formula, symmetry, case, theory, remark, result, expt.
Sr3In2As4, C2/m, "(010) surface, 8.7 Å film", PBEsol, -, theoretical minimum direct band gap 0.479 eV, -
SnCu2SSe2, Cmc2_1, -, HSE06, -, theoretical minimum direct band gap 0.450 eV; hole conductivity effective mass (directional harmonic mean) 0.312 m_0, -
YSbS3, P21/m, -, HSE06, -, theoretical minimum direct band gap 1.514 eV; hole conductivity effective mass (directional harmonic mean) 0.651 m_0, -
Cs2SbOF5, I4mm, -, HISS, -, theoretical minimum direct band gap 6.147 eV, -
BiSrO2Cl (010) surface, P2_1/m, 6.3 Å film, HSEsol, -, theoretical minimum direct band gap 4.365 eV, bulk BiSrO2Cl (Cmcm): band gap = 3.5 eV (powder)
Cd5MgTe6 (010) surface, Cm, 6.9 Å film, HSE06, -, theoretical minimum direct band gap 2.439 eV, -
CsHSe, R3m, -, sX-LDA, -, theoretical minimum direct band gap 3.134 eV; hole conductivity effective mass (directional harmonic mean) 0.873 m_0, -
MgCdS2, P-4m2, "(100) surface, 14.2 Å film", HSE06, -, theoretical minimum direct band gap 3.104 eV, -
Mg2TaN3, -, "(100) film, about 10 Å thick ({11-20} on the underlying hexagonal axes), with Zn for the outermost Mg", vdW-DF, -, theoretical minimum direct band gap 2.799 eV, -
BiSnSbTe4, P2/m, "two-dimensional (2D) nanosheet, 2 layers", SG4, -, theoretical minimum direct band gap 0.456 eV, -
AuBa2N2 (010) surface, C2/c, 4.3 Å film, HSE06, -, theoretical minimum direct band gap 0.189 eV, -
Si5CGe4, Cm, "(010) surface, 7.5 Å film", HSE06, doubtful, theoretical minimum direct band gap 0.518 eV, -
InAgGeO4, I-4, -, r2SCAN, -, theoretical minimum direct band gap 1.207 eV, -
potassium nitrite (001) surface, P2_1/c, 10.1 Å film, HSE12s, -, theoretical minimum direct band gap 4.987 eV, -
AgAs2 (001) surface, P2_1/c, 15.4 Å film, HSE06, -, theoretical minimum direct band gap 0.779 eV, -
BiSF (11-20) surface, P6_3mc, 6.0 Å film, HISS, -, theoretical minimum direct band gap 3.607 eV, -
InRbPo (110) surface, Cmcm, 8.9 Å film, HSE06, -, theoretical minimum direct band gap 0.703 eV, -
AuRbCsP (010) surface, Ama2, 19.0 Å film, HISS, doubtful: the gap is so narrow that the bands may be crossed or inverted, theoretical minimum direct band gap 0.062 eV, -
Fr2Te3 (110) surface, Cmc2_1, 6.9 Å film, r2SCAN, -, theoretical minimum direct band gap 1.397 eV, -
CdNa2SiSe4 (100) surface, I-42m, 11.2 Å film, HISS, -, theoretical minimum direct band gap 3.441 eV, -
GaIn2PSb2 (100) surface, I-4m2, 6.6 Å film, LDA, doubtful: the gap is so narrow that the bands may be crossed or inverted, theoretical minimum direct band gap 0.419 eV, -
Nb2ScO6 (010) surface, P2_1/c, 9.5 Å film, HSE06, -, theoretical minimum direct band gap 1.264 eV, -
ordered In0.8Ga0.2As0.6Sb0.4 (010) surface, Cm, 6.6 Å film, N12-SX, -, theoretical minimum direct band gap 1.231 eV, -
GeAsSe, C2/m, "two-dimensional (2D) nanosheet, 3 layers", HSE06+D3, -, theoretical minimum direct band gap 1.446 eV, -